Calculated properties

formula & space group & case & functional & remark & formation enthalpy [eV atom⁻¹] & observed \\
\hline
CSi$_{2}$ & Imma, orthorhombic & - & GGA-PBE & doubtful: it includes the strain energy of another functional's geometry & 0.4 & - \\
CoWP & Pnma & - & BLYP & doubtful: it includes the strain energy of another functional's geometry & -0.1 & - \\
P4Se5S & Cm & - & PBE+D3(BJ) & - & 0.0 & - \\
Ag$_{2}$PdSn & Pmmn, orthorhombic & - & PET-MAD-S 1.6 (machine-learned potential) & - & -0.2 & - \\
Ga3AlN4 & C2/m & - & r²SCAN+D4 & - & -0.6 & - \\
BiSbSeTe2 & C2/m & - & PBE+D3(BJ) & - & -0.2 & - \\
3R-MoS$_{2}$ & - & - & PET-OMat-S+D3(BJ) (machine-learned potential) & - & -1.0 & MoS2 (molybdenite, C7, P63/mmc): formation enthalpy -276.1 kJ/mol (298.15 K) \\
Bi4Sb2STe8 & C2/m & sheet, 1 layer & rVV10 & - & -0.1 & - \\
CaClF & P6$_{3}$/mmc, hexagonal & - & GGA-PBE & - & -3.1 & - \\
fluorite-type Al$_{2}$Cu & Fm$\bar{3}$m, cubic & - & rSCAN & doubtful: it includes the strain energy of another functional's geometry & -0.2 & Al2Cu (I4/mcm): formation enthalpy -9.75 kcal/mol, or -0.141 eV/atom (298 K) \\
BFe & Pnma, orthorhombic & - & r²SCAN & doubtful: it includes the strain energy of another functional's geometry & -0.2 & formation enthalpy -71.2 kJ/mol (powder, 298 K) \\
AlCu$_{2}$GaS$_{4}$ & I$\bar{4}$, tetragonal & - & PBE+D3 & doubtful: it includes the strain energy of another functional's geometry & -0.8 & - \\
CrO$_{4}$Ti & Cmmm, orthorhombic & - & GGA-PBE & - & -2.4 & - \\
Ge$_{4}$Pd$_{7}$PtSi$_{4}$ & Pm, monoclinic & - & GGA-PBE & doubtful: it includes the strain energy of another functional's geometry & -0.5 & - \\
BiCoTi & F$\bar{4}$3m, cubic & - & LDA & doubtful: it includes the strain energy of another functional's geometry & -0.4 & - \\
hexagonal GaP & - & - & revPBE & doubtful: it includes the strain energy of another functional's geometry & -0.4 & GaP (zincblende, F-43m): formation enthalpy -102.5 kJ/mol (300 K) \\
Au$_{3}$BaGa$_{2}$ & P$\bar{3}$m1, trigonal & - & r²SCAN+D3(BJ) & doubtful: it includes the strain energy of another functional's geometry & -0.5 & - \\
CdPbSSe & R3m, rhombohedral & - & LDA & doubtful: it includes the strain energy of another functional's geometry & -0.5 & - \\
stishovite (SiO2) & P42/mnm & - & SCAN & doubtful: it includes the strain energy of another functional's geometry & -3.0 & formation enthalpy -874.4 kJ/mol, or -3.0207 eV/atom (stishovite, 298 K) \\
CoNi$_{5}$Pd$_{2}$Si$_{8}$ & Pm, monoclinic & - & r²SCAN & - & -0.5 & - \\
MoTi & Cmmm, orthorhombic & - & optB86b-vdW & doubtful: it includes the strain energy of another functional's geometry & -0.1 & - \\
GaIn$_{3}$Sb$_{4}$ & P$\bar{4}$3m, cubic & - & GGA-PBE & - & -0.1 & - \\
NiRuSiSn & Pmn2$_{1}$, orthorhombic & - & GGA-PBEsol & doubtful: it includes the strain energy of another functional's geometry & -0.4 & - \\
delta-AuSn & P6$_{3}$/mmc, hexagonal & - & GGA-PBE & doubtful: it includes the strain energy of another functional's geometry & -0.1 & formation enthalpy -30.51 kJ/mol (273 K, liquid-metal solution calorimetry) \\
Si6SnC5 & P31m & - & GGA-PBEsol & - & 0.3 & - \\
MgCdPbO4 & Imma & - & MACE-MPA-0 (machine-learned potential) & - & -1.6 & - \\
Ag$_{2}$Au$_{3}$Bi & R32, rhombohedral & - & GGA-PBE & - & 0.0 & - \\
O$_{5}$PTa & P4/nmm, tetragonal & - & WC & - & -2.6 & - \\
Sc$_{2}$Se$_{2}$Te & R$\bar{3}$m, rhombohedral & - & PET-OMat-S (machine-learned potential) & doubtful: it includes the strain energy of another functional's geometry & -1.5 & - \\
AlInN$_{8}$Sc$_{4}$Y$_{2}$ & Fmmm, orthorhombic & - & MACE-MPA-0 (machine-learned potential) & - & -1.4 & - \\
Au$_{2}$ClI$_{5}$Rb$_{2}$ & Cm, monoclinic & - & r²SCAN & - & -1.0 & - \\
Ag$_{2}$W$_{3}$ & Fmmm, orthorhombic & - & MACE-MPA-0 (machine-learned potential) & - & 0.3 & - \\